Calculated properties

crystal; symmetry; system; theory; result; measured
LaNiGe (lanthanum nickel germanide); P4/nmm; -; PET-OMat-S (machine-learned potential); frequency of the lowest Γ-point optical mode (negative values denote imaginary frequencies) 55.39 1/cm; -
chalcopyrite ZnGeAs2; -; (110)-plane biaxial strain: +3.6%; r2SCAN+D3(BJ); calculated direct gap E_g,dir 0.160 eV; unstrained ZnGeAs2 (I-42d): band gap 1.15 eV